Calculated properties

Q: What does r2SCAN meta-GGA give for tetragonal La2Mn3IrSi4 (P-4m2, tetragonal)?
A: The largest local moment is 3.59 μB, the Js is 0.23 T, the absolute spin polarisation at the Fermi level is 24 % and the FM stabilisation energy against the most favourable competing order is -117 meV per magnetic atom.

Task: estimate the r2SCAN meta-GGA result for Ti4Cd3 (I4/mmm) (remark: the magnetic order is undecided).
Answer: largest local moment 0.98 μB, Js 0.22 T, absolute spin polarisation at the Fermi level 29 % and FM stabilisation energy against the most favourable competing order 1 meV per magnetic atom

Q: What does r2SCAN meta-GGA give for cubic Ni6GaSi (Fm-3m, cubic)?
A: The largest local moment is 0.26 μB, the Js is 0.17 T, the absolute spin polarisation at the Fermi level is 70 % and the FM stabilisation energy against the most favourable competing order is 10 meV per magnetic atom.

Q: What does r2SCAN meta-GGA give for trigonal BiMn2O6 (P-31m, trigonal)?
A: The largest local moment is 2.38 μB, the Js is 0.61 T, the absolute spin polarisation at the Fermi level is 26 % and the FM stabilisation energy against the most favourable competing order is 5 meV per magnetic atom.

Task: estimate the r2SCAN+U result for Li4Mn3Ti2O10 (P-1).
Answer: largest local moment 4.14 μB, Js 0.00 T and FM stabilisation energy against the most favourable competing order -25 meV per magnetic atom

Task: estimate the r2SCAN meta-GGA result for monoclinic Y2FeCrO6 (P21/c, monoclinic).
Answer: largest local moment 3.81 μB, Js 0.00 T and FM stabilisation energy against the most favourable competing order -133 meV per magnetic atom

Q: What does r2SCAN meta-GGA give for Ba2N2Br (C2/c) (remark: the magnetic order is undecided)?
A: The largest local moment is 0.03 μB, the Js is 0.02 T and the absolute spin polarisation at the Fermi level is 48 %.

Task: estimate the r2SCAN+U result for MgAlCrO4 spinel (Imma, orthorhombic).
Answer: largest local moment 2.44 μB, Js 0.00 T and FM stabilisation energy against the most favourable competing order -16 meV per magnetic atom

Task: estimate the r2SCAN+rVV10 result for tetragonal LiTiO2 (I41/amd, tetragonal) (remark: the magnetic order is undecided).
Answer: largest local moment 0.26 μB, Js 0.00 T, absolute spin polarisation at the Fermi level 0.00 % and FM stabilisation energy against the most favourable competing order -3 meV per magnetic atom

Q: What does r2SCAN meta-GGA give for hexagonal NaTc3As2 (P6/mmm, hexagonal)?
A: The largest local moment is 1.11 μB, the Js is 0.00 T, the absolute spin polarisation at the Fermi level is 0.00 % and the FM stabilisation energy against the most favourable competing order is -30 meV per magnetic atom.

Task: estimate the r2SCAN meta-GGA result for tetragonal GeVO4 (I41md, tetragonal).
Answer: largest local moment 0.80 μB, Js 0.00 T and FM stabilisation energy against the most favourable competing order -4 meV per magnetic atom

Q: What does r2SCAN meta-GGA give for Sm2Mn2O7 (Fd-3m) (remark: 4f moments left out)?
A: The largest local moment is 2.61 μB, the Js is 0.55 T and the FM stabilisation energy against the most favourable competing order is 1 meV per magnetic atom.

Task: estimate the r2SCAN+rVV10 result for Ca4MnS5 (I-4) (remark: the magnetic order is undecided).
Answer: largest local moment 4.22 μB, Js 0.20 T and FM stabilisation energy against the most favourable competing order 0.0 meV per magnetic atom

Q: What does r2SCAN meta-GGA give for orthorhombic Sc3Co2Ga9 (Immm, orthorhombic)?
A: The largest local moment is 0.96 μB, the Js is 0.00 T, the absolute spin polarisation at the Fermi level is 0.00 % and the FM stabilisation energy against the most favourable competing order is -24 meV per magnetic atom.

Q: What does r2SCANh give for orthorhombic CuNiMnO4 (Imma, orthorhombic)?
A: The largest local moment is 2.61 μB and the Js is 0.66 T.

Experiment gives Co2MnSi (Fm-3m) an ordered moment of 3.6 μB (L21, for Mn) and a saturation magnetisation of 1.27 T (full Heusler).
Q: What does r2SCAN meta-GGA give for Heusler Co2MnSi?
A: The largest local moment is 3.08 μB, the Js is 1.34 T, the absolute spin polarisation at the Fermi level is 100 % and the FM stabilisation energy against the most favourable competing order is 182 meV per magnetic atom.

Q: What does r2SCAN+U give for monoclinic CaMn4O8 (P21/c, monoclinic)?
A: The largest local moment is 3.28 μB, the Js is 0.00 T and the FM stabilisation energy against the most favourable competing order is -11 meV per magnetic atom.

In experiments on ScCrO3 (Pnma), the ordered moment is 2.7 μB (for Cr, 1.5 K, neutron powder diffraction).
Task: estimate the r2SCAN meta-GGA result for ScCrO3 (Pnma).
Answer: largest local moment 2.32 μB, Js 0.00 T and FM stabilisation energy against the most favourable competing order -22 meV per magnetic atom

Q: What does r2SCAN meta-GGA give for hexagonal CoIn (P6/mmm, hexagonal)?
A: The largest local moment is 1.73 μB, the Js is 0.53 T, the absolute spin polarisation at the Fermi level is 54 % and the FM stabilisation energy against the most favourable competing order is 84 meV per magnetic atom.

Q: What does r2SCAN meta-GGA give for tetragonal MnCo5Ga2 (I4/mmm, tetragonal)?
A: The largest local moment is 3.26 μB, the Js is 1.31 T, the absolute spin polarisation at the Fermi level is 41 % and the FM stabilisation energy against the most favourable competing order is 5 meV per magnetic atom.

As measured, Mn2CrSbO6 (P21/c) has an ordered moment of 4.8 μB (for Mn, 2 K, neutron powder diffraction).
Task: estimate the r2SCAN+U result for perovskite Mn2CrSbO6.
Answer: largest local moment 4.21 μB, Js 0.00 T and FM stabilisation energy against the most favourable competing order -20 meV per magnetic atom

Measurements on BaFe2O4 (Cmc21) find an ordered moment of 3.74 μB (gamma, stuffed tridymite, orthorhombic Cmc2_1, for Fe, 300 K, neutron powder diffraction).
Q: What does r2SCAN+U give for orthorhombic BaFe2O4 (Cmc21, orthorhombic)?
A: The largest local moment is 3.67 μB, the Js is 0.00 T and the FM stabilisation energy against the most favourable competing order is -313 meV per magnetic atom.

Task: estimate the r2SCAN meta-GGA result for olivine Fe2SiS4.
Answer: largest local moment 3.39 μB, Js 0.00 T and FM stabilisation energy against the most favourable competing order -75 meV per magnetic atom

Task: estimate the r2SCAN+rVV10 result for monoclinic Cs2TaCl4F2 (C2/m, monoclinic).
Answer: largest local moment 0.34 μB, Js 0.00 T and FM stabilisation energy against the most favourable competing order -4 meV per magnetic atom

Task: estimate the r2SCAN+U result for Mg3Cr2O7 (Cmc21).
Answer: largest local moment 1.64 μB, Js 0.00 T and FM stabilisation energy against the most favourable competing order -4 meV per magnetic atom

Task: estimate the r2SCAN+U result for orthorhombic Sr6Y3Cu8FeO22 (Pmm2, orthorhombic).
Answer: largest local moment 3.22 μB, Js 0.00 T, absolute spin polarisation at the Fermi level 0.00 % and FM stabilisation energy against the most favourable competing order -34 meV per magnetic atom

Task: estimate the r2SCAN meta-GGA result for cubic PuAl3 (Pm-3m, cubic).
Answer: largest local moment 4.93 μB, Js 0.00 T, absolute spin polarisation at the Fermi level 0.00 % and FM stabilisation energy against the most favourable competing order -177 meV per magnetic atom

Q: What does r2SCAN meta-GGA give for orthorhombic MgIrO4 (Cmmm, orthorhombic)?
A: The largest local moment is 0.36 μB, the Js is 0.18 T, the absolute spin polarisation at the Fermi level is 100 % and the FM stabilisation energy against the most favourable competing order is 14 meV per magnetic atom.

Experiment gives MnRh (P4/mmm) an ordered moment of 2.3 μB (tetragonal CuAu (L1_0) type, for Mn, 77 K, neutron diffraction).
Q: What does r2SCAN meta-GGA give for L10 MnRh (remark: the magnetic order is undecided)?
A: The largest local moment is 3.88 μB, the Js is 0.00 T, the absolute spin polarisation at the Fermi level is 0.00 % and the FM stabilisation energy against the most favourable competing order is -2 meV per magnetic atom.

Task: estimate the r2SCAN meta-GGA result for tetragonal VTeI (I-4m2, tetragonal) (remark: the magnetic order is undecided).
Answer: largest local moment 2.06 μB and Js 0.26 T

Task: estimate the r2SCAN+rVV10 result for rhombohedral Ag2ReCl6 (R-3, rhombohedral).
Answer: largest local moment 1.78 μB, Js 0.00 T and FM stabilisation energy against the most favourable competing order -20 meV per magnetic atom

Q: What does r2SCAN+U+rVV10 give for monoclinic FeBrCl2 (C2/c, monoclinic)?
A: The largest local moment is 3.91 μB and the Js is 0.00 T.